{"formula": "Ru3Co4Ni", "sg": "Pm", "xc": "PBEsol", "theoretical density [g/cm3]": 10.79, "average distance from each atom to its closest neighbor [Å]": 2.456, "a-axis length [Å]": 5.043, "b [Å]": 2.573, "lattice parameter c [Å]": 7.090, "angle β between the conventional lattice vectors a and c [°]": 90.04}
{"formula": "orthorhombic CaRuIn", "sg": "Pnma", "xc": "r2SCAN", "theoretical density [g/cm3]": 6.466, "average distance from each atom to its closest neighbor [Å]": 2.831, "a-axis length [Å]": 7.360, "b [Å]": 4.387, "mean Ru-site bond distance (CN = 9) [Å]": 2.951}
{"formula": "Li2TeF6", "sg": "P-31m", "case": "P-31m order with 33% unlike pairs", "xc": "HSE06", "theoretical density [g/cm3]": 4.143, "lattice parameter c [Å]": 6.722}
{"formula": "NbMoAl6", "sg": "Cmmm", "xc": "r2SCAN", "theoretical density [g/cm3]": 4.751, "average distance from each atom to its closest neighbor [Å]": 2.672, "a-axis length [Å]": 5.385, "b [Å]": 16.20, "lattice parameter c [Å]": 8.433, "mean Mo-site bond distance (CN = 12) [Å]": 2.782}
{"formula": "InAl2P2Bi", "sg": "Imm2", "xc": "HSE06", "theoretical density [g/cm3]": 4.780, "average distance from each atom to its closest neighbor [Å]": 2.488, "a-axis length [Å]": 4.127, "b [Å]": 4.178, "lattice parameter c [Å]": 17.72, "mean Bi-site bond distance (CN = 4) [Å]": 2.740}
{"formula": "Mo3Hg", "sg": "Pm-3n", "xc": "r2SCAN", "theoretical density [g/cm3]": 12.38, "average distance from each atom to its closest neighbor [Å]": 2.614, "a-axis length [Å]": 5.079, "mean Hg-site bond distance (CN = 12) [Å]": 2.839}
{"formula": "C4H8N2Se4", "sg": "C2/m", "xc": "r2SCAN+D3(BJ)", "theoretical density [g/cm3]": 2.395, "average distance from each atom to its closest neighbor [Å]": 1.274, "a-axis length [Å]": 10.42, "b [Å]": 12.87, "lattice parameter c [Å]": 4.228, "angle β between the conventional lattice vectors a and c [°]": 102.0}
{"formula": "Lu3TlC", "sg": "Pm-3m", "xc": "r2SCAN", "theoretical density [g/cm3]": 11.41, "average distance from each atom to its closest neighbor [Å]": 2.578, "a-axis length [Å]": 4.761, "mean Lu-site bond distance (CN = 2) [Å]": 2.380}
{"formula": "monoclinic Sn2Zn2SeTe3", "sg": "Cm", "xc": "PBEsol", "theoretical density [g/cm3]": 6.508, "average distance from each atom to its closest neighbor [Å]": 2.734, "a-axis length [Å]": 13.80, "b [Å]": 4.086, "lattice parameter c [Å]": 7.542, "angle β between the conventional lattice vectors a and c [°]": 95.36}
{"formula": "CoRuAs2", "sg": "P21/m", "xc": "r2SCAN", "theoretical density [g/cm3]": 8.988, "average distance from each atom to its closest neighbor [Å]": 2.361, "a-axis length [Å]": 5.374, "b [Å]": 3.518, "lattice parameter c [Å]": 6.056, "angle β between the conventional lattice vectors a and c [°]": 90.04}
{"formula": "trigonal TaMo4Ni", "sg": "P3m1", "xc": "PBEsol", "theoretical density [g/cm3]": 11.33, "average distance from each atom to its closest neighbor [Å]": 2.683, "a-axis length [Å]": 2.736, "lattice parameter c [Å]": 14.09, "mean Ta-site bond distance (CN = 12) [Å]": 2.858}
{"formula": "monoclinic Ga3B3P2Sb4", "sg": "Cm", "xc": "r2SCAN", "theoretical density [g/cm3]": 5.424, "average distance from each atom to its closest neighbor [Å]": 2.211, "a-axis length [Å]": 6.681, "b [Å]": 11.62, "lattice parameter c [Å]": 6.551, "angle β between the conventional lattice vectors a and c [°]": 107.9}
{"formula": "cubic MoCu3", "sg": "Pm-3n", "xc": "r2SCAN", "theoretical density [g/cm3]": 8.893, "average distance from each atom to its closest neighbor [Å]": 2.444, "a-axis length [Å]": 4.748, "minimum Mo–neighbor distance d_min [Å]": 2.654}
{"formula": "orthorhombic rubidium lead tribromide (RbPbBr3)", "sg": "Pnma", "xc": "r2SCAN", "theoretical density [g/cm3]": 4.905, "average distance from each atom to its closest neighbor [Å]": 3.089, "a-axis length [Å]": 9.539, "b [Å]": 4.589, "lattice parameter c [Å]": 16.47, "mean Rb-site bond distance (CN = 9) [Å]": 3.654, "lab value": "a = 9.354, b = 4.591, c = 16.372 Å (on the paper's own axes)"}
{"formula": "tetragonal Li3PuO4", "sg": "I4/mmm", "xc": "PBEsol", "theoretical density [g/cm3]": 6.798, "average distance from each atom to its closest neighbor [Å]": 2.055, "a-axis length [Å]": 4.391, "lattice parameter c [Å]": 8.333, "mean Pu-site bond distance (CN = 6) [Å]": 2.121, "lab value": "Li3PuO4 (tetragonal): density = 6.45 g/cm³"}
{"formula": "cubic LiYNiSn", "sg": "F-43m", "xc": "PBEsol", "theoretical density [g/cm3]": 6.711, "average distance from each atom to its closest neighbor [Å]": 2.800, "a-axis length [Å]": 6.467, "mean Y-site bond distance (CN = 8) [Å]": 2.800}
{"formula": "trigonal ZnBi2S4", "sg": "P-3m1", "xc": "HSE06+D3", "theoretical density [g/cm3]": 5.447, "average distance from each atom to its closest neighbor [Å]": 2.582, "a-axis length [Å]": 4.080, "lattice parameter c [Å]": 25.87, "avg. 1NN shell distance (Bi site) [Å]": 2.762}
{"formula": "rhombohedral Ca3SeO6", "sg": "R-3", "xc": "HSE06", "theoretical density [g/cm3]": 4.017, "average distance from each atom to its closest neighbor [Å]": 1.953, "a-axis length [Å]": 5.644, "lattice parameter c [Å]": 13.27, "avg. 1NN shell distance (Ca site) [Å]": 2.555}
{"formula": "tetragonal Rh4NiAgZn6", "sg": "I4/mmm", "xc": "r2SCAN", "theoretical density [g/cm3]": 10.01, "average distance from each atom to its closest neighbor [Å]": 2.570, "a-axis length [Å]": 4.262, "lattice parameter c [Å]": 17.73, "mean Ag-site bond distance (CN = 8) [Å]": 2.616}
{"formula": "Cd2GeSiN4", "sg": "I-42m", "xc": "r2SCAN", "theoretical density [g/cm3]": 6.368, "average distance from each atom to its closest neighbor [Å]": 1.902, "a-axis length [Å]": 4.386, "lattice parameter c [Å]": 10.34, "mean Cd-site bond distance (CN = 4) [Å]": 2.239}
{"formula": "tetragonal CuScS2", "sg": "P-4m2", "xc": "r2SCAN", "theoretical density [g/cm3]": 3.426, "average distance from each atom to its closest neighbor [Å]": 2.358, "a-axis length [Å]": 3.972, "lattice parameter c [Å]": 5.304, "mean Sc-site bond distance (CN = 4) [Å]": 2.453}
{"formula": "tetragonal ZrNi2In5", "sg": "I4/mmm", "xc": "r2SCAN", "theoretical density [g/cm3]": 8.672, "average distance from each atom to its closest neighbor [Å]": 2.734, "a-axis length [Å]": 4.343, "lattice parameter c [Å]": 15.89, "avg. 1NN shell distance (In site) [Å]": 3.041}
{"formula": "tetragonal PtInGa", "sg": "P4/nmm", "xc": "r2SCAN", "theoretical density [g/cm3]": 10.73, "average distance from each atom to its closest neighbor [Å]": 2.640, "a-axis length [Å]": 4.362, "lattice parameter c [Å]": 6.178, "mean Ga-site bond distance (CN = 4) [Å]": 2.567}
{"formula": "tetragonal Ba2AgCu4Sb3", "sg": "P-4m2", "xc": "r2SCAN", "theoretical density [g/cm3]": 7.266, "average distance from each atom to its closest neighbor [Å]": 2.827, "a-axis length [Å]": 4.636, "lattice parameter c [Å]": 10.66, "avg. 1NN shell distance (Cu site) [Å]": 2.674}
{"formula": "monoclinic Zn4Sn3SiAs8", "sg": "C2", "xc": "r2SCAN", "theoretical density [g/cm3]": 5.301, "average distance from each atom to its closest neighbor [Å]": 2.439, "a-axis length [Å]": 8.200, "b [Å]": 11.59, "lattice parameter c [Å]": 8.209, "angle β between the conventional lattice vectors a and c [°]": 90.11}
{"formula": "NbSnS3Se", "sg": "Pm", "xc": "r2SCAN+rVV10", "theoretical density [g/cm3]": 4.654, "average distance from each atom to its closest neighbor [Å]": 2.486, "a-axis length [Å]": 5.893, "b [Å]": 3.589, "lattice parameter c [Å]": 6.525, "angle β between the conventional lattice vectors a and c [°]": 90.15}
{"formula": "trigonal Rh2Cd3", "sg": "P-3m1", "xc": "r2SCAN", "theoretical density [g/cm3]": 9.530, "average distance from each atom to its closest neighbor [Å]": 2.706, "a-axis length [Å]": 4.480, "lattice parameter c [Å]": 5.444, "avg. 1NN shell distance (Cd site) [Å]": 2.916}
{"formula": "Lu2GeSe", "sg": "R-3m", "xc": "r2SCAN", "theoretical density [g/cm3]": 8.930, "average distance from each atom to its closest neighbor [Å]": 2.825, "a-axis length [Å]": 4.030, "lattice parameter c [Å]": 19.89, "mean Ge-site bond distance (CN = 6) [Å]": 2.792}
{"formula": "orthorhombic YSeCl", "sg": "Pmmn", "xc": "HSE06+D3", "theoretical density [g/cm3]": 3.853, "average distance from each atom to its closest neighbor [Å]": 2.711, "a-axis length [Å]": 4.044, "b [Å]": 5.608, "lattice parameter c [Å]": 7.728, "mean Se-site bond distance (CN = 4) [Å]": 2.843}
{"formula": "tetragonal MnCu3Al2", "sg": "P4/mmm", "xc": "PBEsol", "remark": "not the ground state", "theoretical density [g/cm3]": 6.492, "average distance from each atom to its closest neighbor [Å]": 2.534, "a-axis length [Å]": 2.935, "lattice parameter c [Å]": 8.892, "avg. 1NN shell distance (Cu site) [Å]": 2.683}
{"formula": "monoclinic Co3Au7", "sg": "C2/m", "xc": "PBEsol", "theoretical density [g/cm3]": 16.87, "average distance from each atom to its closest neighbor [Å]": 2.655, "a-axis length [Å]": 14.40, "b [Å]": 3.785, "lattice parameter c [Å]": 5.734, "angle β between the conventional lattice vectors a and c [°]": 101.5}
{"formula": "tetragonal MnCo2Al3", "sg": "P4/mmm", "xc": "PBEsol", "theoretical density [g/cm3]": 6.026, "average distance from each atom to its closest neighbor [Å]": 2.458, "a-axis length [Å]": 2.817, "lattice parameter c [Å]": 8.810, "mean Co-site bond distance (CN = 8) [Å]": 2.443}